Compound & Symmetry & Case & Functional & Remark & Result & experiment \\
\hline
orthorhombic Ba2VN3 & Cmce, orthorhombic & - & HSE & - & calculated bandgap 2.44 eV & - \\
PdAl & P213 & - & r2SCAN, with independent particles & - & k_film(365 nm) 2.64; index of refraction of the film at 365 nm 2.43 & - \\
triclinic Li5Cr2V3O10 & P-1, triclinic & - & r2SCAN+U & - & bulk modulus 141 GPa & - \\
orthorhombic La5As4S & Immm, orthorhombic & - & anisotropic Eliashberg theory in r2SCAN & - & anisotropic Eliashberg Tc with the r2SCAN functional (incl. SOC correction, if any) 0.0 K & - \\
orthorhombic KN5 & Cmcm, orthorhombic & - & r²SCAN & - & mean atomic volume 15.9 Å³/atom & - \\
hexagonal CaAl2P2 & P63/mmc, hexagonal & - & r²SCAN & - & total magnetic moment per atom 0.00 Bohr magnetons per atom & - \\
triclinic GeV2O6 & P-1, triclinic & - & Boltzmann equation in r2SCAN+U & without scattering by spins & lattice thermal conductivity anisotropy κ_max/κ_min at 300 K (r2SCAN+U) 2.86; smallest eigenvalue of the κ_lat tensor (r2SCAN+U, T = 300 K) 7.96 W m-1 K-1; directionally averaged κ_L at 300 K (BTE, r2SCAN+U) 13.92 W m-1 K-1 & - \\
orthorhombic ThSe2 & Pnma, orthorhombic & - & phonons at Γ and the response to a field (r2SCAN+rVV10) & - & ε_static as supplied to AMSET 26.6; effective PO phonon energy ħω_PO 22 meV & - \\
Co4MnS8 & F-43m & - & r²SCAN & - & shear elastic modulus 38 GPa; tensile modulus 98 GPa & - \\
rhombohedral La2Al17 & R-3m, rhombohedral & - & r²SCAN & - & shear elastic modulus 31 GPa; tensile modulus 83 GPa & - \\
hexagonal Laves phase ZrAl2 & - & - & revTPSS & - & total magnetic moment per atom 0.00 Bohr magnetons per atom & - \\
NpNi4Pt & F-43m & - & r²SCAN & - & mean atomic volume 13.6 Å³/atom & - \\
Ir2S3 & Pbcn & - & r2SCAN+rVV10 & - & density 10.19 g/cc; signed distance to the hull of all other phases (positive above) -24 meV/atom; atomisation energy per atom 5.40 eV/atom & density = 10.2 g/cm³, cohesive energy = 5.06 eV per atom \\
CsMgP & P4/nmm & - & Boltzmann equation in r2SCAN & - & relative coherence contribution to the lattice thermal conductivity at 300 K (BTE, r2SCAN) 2.00 %; κ_ph anisotropy ratio (max/min, 300 K, r2SCAN-BTE) 4.10; smallest principal value of the lattice thermal conductivity tensor at 300 K from r²SCAN with van der Waals interactions 1.09 W m-1 K-1; mean relative phonon linewidth at 300 K (dispersion-corrected r2SCAN) 1.7 %; direction-averaged lattice contribution to the thermal conductivity at 300 K from Boltzmann transport theory at the r2SCAN level 3.34 W m-1 K-1 & - \\
D022 HfGa3 & I4/mmm, tetragonal & - & linear response in r2SCAN & - & λ_e-ph 0.29 & - \\
Bi2MgO6 & P42/mnm & (213) surface & r²SCAN & - & surface energy γ 1.02 J/m^2 & - \\
orthorhombic TaGe & Pnma, orthorhombic & - & r²SCAN & - & ω_log 7.0 meV; λ_L (clean limit, r2SCAN) 78 nm; coherence length ξ of the defect-free superconductor calculated with the r2SCAN functional 17 nm; superconducting gap variation over the Fermi surface (r2SCAN) 35 %; λ⟨ω²⟩ (r2SCAN) 192 meV² & - \\
tetragonal RbNaO & P4/nmm, tetragonal & - & Boltzmann equation in r2SCAN & - & relative coherence contribution to the lattice thermal conductivity at 300 K (BTE, r2SCAN) 11.47 %; κ_L,max/κ_L,min (r2SCAN+vdW, 300 K) 2.13; smallest principal value of the lattice thermal conductivity tensor at 300 K from r²SCAN with van der Waals interactions 1.12 W m-1 K-1; mean relative phonon linewidth at 300 K (dispersion-corrected r2SCAN) 4.8 %; mean phonon thermal conductivity κ_ph at 300 K from r2SCAN (van der Waals interactions included for layered and chain compounds) 1.97 W m-1 K-1 & - \\
cubic HgCd3Te4 & P-43m, cubic & - & Boltzmann equation in r2SCAN+rVV10 & - & relative coherence contribution to the lattice thermal conductivity at 300 K (BTE, r2SCAN) 7.79 %; κ_ph anisotropy ratio (max/min, 300 K, r2SCAN-BTE) 1.00; lowest principal lattice thermal conductivity at 300 K from the phonon Boltzmann equation with r2SCAN force constants 1.25 W m-1 K-1; mean phonon Γ/ω at 300 K (r2SCAN BTE) 4.11 %; direction-averaged lattice contribution to the thermal conductivity at 300 K from Boltzmann transport theory at the r2SCAN level 1.25 W m-1 K-1 & - \\
monoclinic Ba3Ag2S4 & C2/m, monoclinic & - & r2SCAN+rVV10 & - & total magnetic moment per atom 0.00 Bohr magnetons per atom & - \\
orthorhombic NaAs & P212121, orthorhombic & - & derived from AMSET without the carriers' screening of phonons (r2SCAN's bands fitted to HSE06's, with spin-orbit coupling), and from the phonons' Boltzmann equation (r2SCAN) & - & ZT_max (p-type, T = 600 K, κ_ph scaled from 300 K) 0.372 & - \\
cubic Nb6InSb & Pm-3, cubic & (100) slab & r²SCAN & - & surface energy γ 2.07 J/m^2 & - \\
orthorhombic Pt5Ga3 & Cmmm, orthorhombic & - & r²SCAN & - & mean atomic volume 14.9 Å³/atom & volume = 14.74 Å³/atom (diffraction) \\
monoclinic NaLiGa2Si4O12 & C2, monoclinic & - & r²SCAN & - & total magnetic moment per atom 0.00 Bohr magnetons per atom & - \\
tetragonal LiAlTe2 & I-42d, tetragonal & - & Boltzmann equation in the hybrid HSE06 & - & coherence (tunnelling) conductivity normalised to total κ_L at 300 K (HSE06 + BTE) 1.26 %; anisotropy factor κ_lat(max)/κ_lat(min) at T = 300 K from the BTE with the HSE06 hybrid functional 1.33; HSE06 lattice thermal conductivity along the least conductive direction at 300 K 6.65 W m-1 K-1; average fractional linewidth Γ/ω at T = 300 K from the HSE06 phonon BTE 1.25 %; average κ_L at 300 K (HSE06, BTE) 7.38 W m-1 K-1 & - \\
orthorhombic LiCdPO4 & Pna21, orthorhombic & - & r²SCAN & - & shear elastic modulus 35 GPa; tensile modulus 92 GPa & - \\
B2 CaCd & Pm-3m & - & r2SCAN, from the optical spectrum & - & free-carrier plasma frequency ω_p 6.48 eV & - \\
monoclinic Mg3Cu4Al2 & C2/m, monoclinic & (100) slab & r²SCAN & - & surface energy γ 1.43 J/m^2 & - \\
Zn2GeSiN4 & P21 & - & a photodiode's simulation (drift-diffusion, with HSE06's gap and AMSET on r2SCAN's bands) & - & bandwidth-efficiency product 0.00 GHz; quantum efficiency at a wavelength of 405 nm 0.00 % & - \\
cubic CsRh4Sb12 & Im-3, cubic & - & r²SCAN & - & E_f -0.45 eV/atom & - \\
Ca3MgSe4 & Pm-3m & (100) surface & r2SCAN+rVV10 & - & surface energy γ 0.52 J/m^2 & - \\
trigonal BaSr2O3 & P-3m1, trigonal & - & Boltzmann equation in r2SCAN & - & relative coherence contribution to the lattice thermal conductivity at 300 K (BTE, r2SCAN) 6.24 %; κ_ph anisotropy ratio (max/min, 300 K, r2SCAN-BTE) 1.02; lowest principal lattice thermal conductivity at 300 K from the phonon Boltzmann equation with r2SCAN force constants 4.15 W m-1 K-1; mean phonon Γ/ω at 300 K (r2SCAN BTE) 3.81 %; direction-averaged lattice contribution to the thermal conductivity at 300 K from Boltzmann transport theory at the r2SCAN level 4.20 W m-1 K-1; r²SCAN κ_l,avg at T = 300 K and grain size d = 20 nm 2.23 W m-1 K-1 & - \\